Within MACE-MPA-0 (machine-learned potential), Zr<sub>3</sub>Mg<sub>2</sub> (space group R-3m) (on the lattice of Ti3Mg2) (remark: without LO-TO splitting) is found to have a highest zone-center phonon frequency of 326 cm⁻¹. Within DFT-PBEsol, TaCu<sub>2</sub> (space group P6/mmm) (remark: without LO-TO splitting) is found to have a highest zone-center phonon frequency of 260 cm⁻¹. Within DFT-HSE06, MgPbCdZnTe<sub>4</sub> (space group P2/m) (remark: without LO-TO splitting) is found to have a highest zone-center phonon frequency of 267 cm⁻¹. Within r2SCAN+D3(BJ), TiSnS<sub>2</sub>Se<sub>2</sub> (space group P-3m1) (remark: without LO-TO splitting) is found to have a highest zone-center phonon frequency of 328 cm⁻¹. Within PET-OMAD-S (machine-learned potential), Ta<sub>3</sub>Mg (space group P4/mmm) (on the lattice of Ta3In) (remark: without LO-TO splitting) is found to have a highest zone-center phonon frequency of 279 cm⁻¹. Within DFT-PBEsol, BeCdSi2As4 (space group I-4) (-2.25% uniaxial strain along [001], other dimensions held) (remark: without LO-TO splitting) is found to have a highest zone-center phonon frequency of 488 cm⁻¹. Within DFT-PBEsol, Sr4GeS5 (space group I4) (at 4 GPa) (remark: without LO-TO splitting) is found to have a highest zone-center phonon frequency of 262 cm⁻¹. ZrAuAl (space group P63/mmc) (+3% uniaxial strain along [11-20]) was studied in DFT-r2SCAN (remark: without LO-TO splitting), where its highest zone-center phonon frequency equals 318 cm⁻¹. In experiments on unstrained SiC (3-layer polytype, F-43m), the highest zone-centre phonon is 795 cm⁻¹ (Raman). Within Tersoff (force field), 2H-SiC (space group P6<sub>3</sub>mc) (+1.2% shear strain between [11-20] and [1-100]) (remark: without LO-TO splitting) is found to have a highest zone-center phonon frequency of 1000 cm⁻¹. LaAuCu2 (space group R3m) was studied in DFT-r2SCAN (remark: without LO-TO splitting), where its highest zone-center phonon frequency equals 196 cm⁻¹. KClF<sub>2</sub> (space group R-3m) was studied in DFT-r2SCAN (remark: without LO-TO splitting), where its highest zone-center phonon frequency equals 461 cm⁻¹. K<sub>3</sub>RbMgAs<sub>2</sub> (space group R3m) was studied in DFT-r2SCAN (remark: without LO-TO splitting), where its highest zone-center phonon frequency equals 414 cm⁻¹. When unstrained SrCuO2 (Cmcm) is measured, the highest zone-centre phonon is 580 cm⁻¹ (single crystal, polarized far-infrared reflectivity fit). Within DFT-PBEsol, tetragonal SrCuO<sub>2</sub> (+1.6% biaxial strain in the (001) plane) (remark: without LO-TO splitting) is found to have a highest zone-center phonon frequency of 461 cm⁻¹. Within DFT-PBEsol, BaZnS2 (space group R-3m) (remark: without LO-TO splitting) is found to have a highest zone-center phonon frequency of 474 cm⁻¹. Within DFT-r2SCAN, SrCaTi2N4 (space group P4mm) (remark: without LO-TO splitting) is found to have a highest zone-center phonon frequency of 839 cm⁻¹. VGaCo<sub>2</sub> (space group P4/mmm) was studied in DFT-r2SCAN (remark: without LO-TO splitting), where its highest zone-center phonon frequency equals 285 cm⁻¹. GdSeF (space group P4/nmm) (on the lattice of GdSF) was studied in DFT-r2SCAN (remark: without LO-TO splitting), where its highest zone-center phonon frequency equals 354 cm⁻¹. MoNb2N3 (space group Cm) was studied in DFT-PBEsol (remark: without LO-TO splitting), where its highest zone-center phonon frequency equals 579 cm⁻¹. Within PET-OMat-S+D3(BJ) (machine-learned potential), NaAlSe<sub>2</sub> (space group C2/c) (remark: doubtful: it relaxed to a cell whose proportions differ from the given one's by over 8%; without LO-TO splitting) is found to have a highest zone-center phonon frequency of 410 cm⁻¹. Within DFT-PBEsol, In<sub>3</sub>AlAsSb<sub>3</sub> (space group P3m1) (on the lattice of Ga3AlAsSb3) (remark: without LO-TO splitting) is found to have a highest zone-center phonon frequency of 361 cm⁻¹. Ba<sub>4</sub>H<sub>4</sub>IBr<sub>3</sub> (space group I4mm) was studied in DFT-r2SCAN (remark: without LO-TO splitting), where its highest zone-center phonon frequency equals 857 cm⁻¹. Within rVV10, CN<sub>2</sub>OS<sub>2</sub> (space group P2<sub>1</sub>2<sub>1</sub>2<sub>1</sub>) (remark: without LO-TO splitting) is found to have a highest zone-center phonon frequency of 2136 cm⁻¹. NbMoPd (space group P4/nmm) (+2% biaxial strain in the (001) plane, other dimensions held) was studied in DFT-HSE06 (remark: without LO-TO splitting), where its highest zone-center phonon frequency equals 268 cm⁻¹. Measurements on CdO (rocksalt, Fm-3m) find a highest zone-centre phonon of 262 cm⁻¹ (infrared measurements). wurtzite CdO was studied in DFT (LDA) (remark: without LO-TO splitting), where its highest zone-center phonon frequency equals 445 cm⁻¹.